Within hybrid DFT (HSE06), monoclinic Cl5 Gd2 [P2₁/m, no. 11] is found to have a theoretical electronic band gap of 1.4 eV.
monoclinic Al1 Be1 H5 [C2/c, no. 15] was studied in hybrid DFT (HSE06), where its theoretical electronic band gap equals 4.8 eV.
orthorhombic La3 N4 Zr1 [Cmmm, no. 65] was studied in DFT (r2SCAN), where its theoretical electronic band gap equals 0.0 eV.
As measured, Gd2MoO6 (C2/c) has a band gap of 3.28 eV (powder, absorption edge from reflection spectrum). Within hybrid DFT (HSE06), Gd2MoO6 [I41/acd] is found to have a theoretical electronic band gap of 3.7 eV.